Simulation summary

LAK predicts that Hg2SiO4 in Fddd (remark: doubtful: it includes the strain energy of another functional's geometry) has a heat of formation of -1.48 eV per atom.
DFT-PBEsol gives KLiZnS2 in I-4m2 a heat of formation of -1.15 eV per atom.
DFT (LDA) predicts that YSc2AlN4 in R3m has a heat of formation of -1.97 eV per atom.
DFT (LDA) gives an ultrathin sheet of HfSSe in Cm (1L nanosheet) (remark: doubtful: it includes the strain energy of another functional's geometry) a heat of formation of -1.51 eV per atom.
DFT-PBE gives ordered ZrGe0.5Si1.5 in C2/m a heat of formation of -0.66 eV per atom.
LAK gives CsInO2 in P63/mmc (remark: doubtful: it includes the strain energy of another functional's geometry) a heat of formation of -1.74 eV per atom.
DFT-r2SCAN gives ordered Al1.5In0.5PO5 in P1 a heat of formation of -2.73 eV per atom.
WC predicts that Ru3TiAl2 in P-3m1 (remark: doubtful: it includes the strain energy of another functional's geometry) has a heat of formation of -0.72 eV per atom.
SCAN gives Ga3P2As in Imm2 (remark: doubtful: it includes the strain energy of another functional's geometry) a heat of formation of -0.42 eV per atom.
Experimentally, MnBi (P63/mmc) has a formation enthalpy of -20.1 kJ/mol (NiAs type, 298 K). DFT-PBE predicts that MnBi in P63/mmc has a heat of formation of 0.21 eV per atom.
optB86b-vdW gives ordered Ge0.25Sn0.25Si0.5O2 in P2/m a heat of formation of -2.27 eV per atom.
Measurements on SiO2 (P3121) find a formation enthalpy of -911 kJ/mol (α-quartz, 298 K). MACE-MPA-0 (machine-learned potential) gives alpha-quartz SiO2 a heat of formation of -2.97 eV per atom.
SCAN predicts that CuZn2ScS4 in I-42m (remark: doubtful: it includes the strain energy of another functional's geometry) has a heat of formation of -1.13 eV per atom.
DFT-PBEsol predicts that TiVO4 in Cmmm has a heat of formation of -2.77 eV per atom.
In the lab, Ti2Ag (I4/mmm) shows a formation enthalpy of -6.901 kJ/mol (powder, direct synthesis calorimetry). DFT (LDA) predicts that Ti2Ag in I4/mmm has a heat of formation of -0.09 eV per atom.
DFT-PBEsol predicts that Ti2CoNiSi2 in P21/m (remark: doubtful: it includes the strain energy of another functional's geometry) has a heat of formation of -0.89 eV per atom.
PET-OMat-S (machine-learned potential) gives an ultrathin sheet of In2AsBi in P4mm (1L nanosheet) (remark: doubtful: it includes the strain energy of another functional's geometry) a heat of formation of 0.12 eV per atom.
PBE+D3(BJ) gives TiBr2Cl2 in P2 a heat of formation of -1.52 eV per atom.
DFT-PBEsol predicts that HfSnGeSiO8 in Imm2 has a heat of formation of -2.33 eV per atom.
Experiment gives LiTaO3 (hexagonal, R3c) a formation enthalpy of -1419.2 kJ/mol (298 K). DFT-PBE predicts that ilmenite-type LiTaO3 has a heat of formation of -2.69 eV per atom.
DFT-PBEsol gives LiCu2VS4 in P-42m a heat of formation of -0.78 eV per atom.
AM05 predicts that In2TaVO8 in Amm2 (remark: doubtful: it includes the strain energy of another functional's geometry) has a heat of formation of -2.08 eV per atom.
In the lab, GaP (F-43m) shows a formation enthalpy of -102.5 kJ/mol (cubic, 298 K). revPBE gives zinc-blende GaP in F-43m a heat of formation of -0.41 eV per atom.
DFT-PBE predicts that TiTaGe2Si2 in C2 (remark: doubtful: it includes the strain energy of another functional's geometry) has a heat of formation of -0.38 eV per atom.
MACE-MPA-0 (machine-learned potential) gives KLi4NbO5 in P-1 a heat of formation of -2.31 eV per atom.
MACE-MPA-0+D3(BJ) (machine-learned potential) gives MoSeTe in P63mc a heat of formation of -0.47 eV per atom.
In experiments on SnS (Pnma), the formation enthalpy is -100 kJ/mol (298 K). DFT-PBEsol gives SnS in Pnma a heat of formation of -0.50 eV per atom.
PET-OMat-S (machine-learned potential) predicts that ordered Ta0.5Nb0.5WSe3S in Pm (remark: doubtful: it includes the strain energy of another functional's geometry) has a heat of formation of -0.73 eV per atom.
PBEsol+D3 gives LaB2O4Br in P-1 a heat of formation of -2.91 eV per atom.
DFT-r2SCAN predicts that InBAlAs3 in Imm2 has a heat of formation of -0.13 eV per atom.
DFT-r2SCAN predicts that CsPbICl2 in P4/mmm has a heat of formation of -1.59 eV per atom.
rSCAN gives ordered Cs0.75K0.25F in Pm-3m (remark: doubtful: it includes the strain energy of another functional's geometry) a heat of formation of -2.80 eV per atom.